First-principles data

We ran r²SCAN+SOC on LiAgHgBr₄ (I-4) and found that its V/N is 30.6 Å^3/atom.
We ran SevenNet-0 (machine-learned potential) on TmZnSn₂ (P4/nmm) and found that its V/N is 23.2 Å^3/atom.
We ran GGA-PBEsol on TiCo₅ (Cmmm) and found that its V/N is 10.9 Å^3/atom.
We ran r²SCAN on NbWMo3 (I4mm) and found that its V/N is 16.1 Å^3/atom.
When Ag₁₂Sn₂BiSb (I4/mmm) is calculated with PET-OMAD-S (machine-learned potential), the V/N is 18.6 Å^3/atom.
We ran GGA-PBEsol on CdSn₄Se₅ (I4/m) and found that its V/N is 25.6 Å^3/atom.
When MnSn (P6/mmm) is calculated with r²SCAN, the V/N is 19.0 Å^3/atom.
We ran GGA-PBEsol on RuCo₂Ni₂Al₅ (P4mm) and found that its V/N is 11.9 Å^3/atom.
When MgAu₂Al (I4/mmm) is calculated with EAM (force field) (remark: doubtful: it relaxed to a cell whose proportions differ from the given one's by over 8%), the V/N is 18.2 Å^3/atom.
We ran r²SCAN+D3(BJ) on Sr₂Sn (Pnma) and found that its V/N is 37.5 Å^3/atom. Experimentally, Sr2Sn (Pnma) has a volume of 37.94 Å³/atom (diffraction).
We ran GGA-PBEsol on V₃CuAg (Fmm2) (remark: doubtful: it relaxed to a cell whose proportions differ from the given one's by over 8%) and found that its V/N is 13.4 Å^3/atom.
When Sc₆Ga₂O (Fm-3m) is calculated with r²SCAN, the V/N is 18.5 Å^3/atom.
When TaSn₂ (I4/mcm) is calculated with PET-OMat-S (machine-learned potential), the V/N is 22.9 Å^3/atom. Experimentally, TaSn2 (Fddd) has a volume of 22.04 Å³/atom (diffraction).
When GaAl₂P₂Sb (I-4m2) is calculated with GGA-PBEsol, the V/N is 23.0 Å^3/atom.
We ran MACE-MPA-0 (machine-learned potential) on NaSO₂ (P2/c) and found that its V/N is 16.2 Å^3/atom. In the lab, it shows a volume of 15.05 Å³/atom (diffraction).
When Si3GeS4Se4 (P1) is calculated with r²SCAN+D3(BJ), the V/N is 25.3 Å^3/atom.
When AgCoF₄ (Cmmm) is calculated with HSE (remark: not the ground state), the V/N is 14.4 Å^3/atom.
When lithium aluminate (R3m) is calculated with GGA-PBEsol, the V/N is 10.1 Å^3/atom. In the lab, LiAlO2 (P41212) shows a volume of 10.52 Å³/atom (diffraction).
When Co₃ZnGa₂ (P4/mmm) is calculated with r²SCAN, the V/N is 11.4 Å^3/atom.
When FeCo2Ge2 (Pmma) is calculated with MACE-MPA-0 (machine-learned potential), the V/N is 12.9 Å^3/atom.
We ran PET-OMAD-S (machine-learned potential) on Mg₃CdZnS₃Se₂ (Cm) and found that its V/N is 23.6 Å^3/atom.
When Cu3AgHg2Si2S8 (P1) is calculated with PET-OMat-S (machine-learned potential), the V/N is 20.4 Å^3/atom.
We ran BEEF-vdW on AlGaS₂Se (Cm) and found that its V/N is 23.8 Å^3/atom.
We ran GGA-PBEsol on CrCo₅ (Pm) (remark: doubtful: it relaxed to a cell whose proportions differ from the given one's by over 8%) and found that its V/N is 10.3 Å^3/atom.
When SnBiSe₃ (P2₁/m) is calculated with PET-OMat-S (machine-learned potential), the V/N is 30.1 Å^3/atom.
When TiW₃ (R-3m) is calculated with r²SCAN+rVV10+SOC, the V/N is 15.7 Å^3/atom.
When PdNi₃GeSi (P3m1) is calculated with GGA-PBEsol, the V/N is 11.8 Å^3/atom.
When CaCoNiSi2 (I-4m2) is calculated with GGA-PBEsol, the V/N is 14.6 Å^3/atom.
We ran PET-OMat-S (machine-learned potential) on TaAu₂Cu (P4/mmm) and found that its V/N is 16.3 Å^3/atom.
We ran HSE on Ba₃SrSeTe₃ (Amm2) and found that its V/N is 40.4 Å^3/atom.
When Mo7W2Ir3Pt3Al9 (P1) is calculated with PET-OMAD-S (machine-learned potential), the V/N is 14.8 Å^3/atom.
When La6PtZn5 (Cmmm) is calculated with r²SCAN, the V/N is 26.1 Å^3/atom.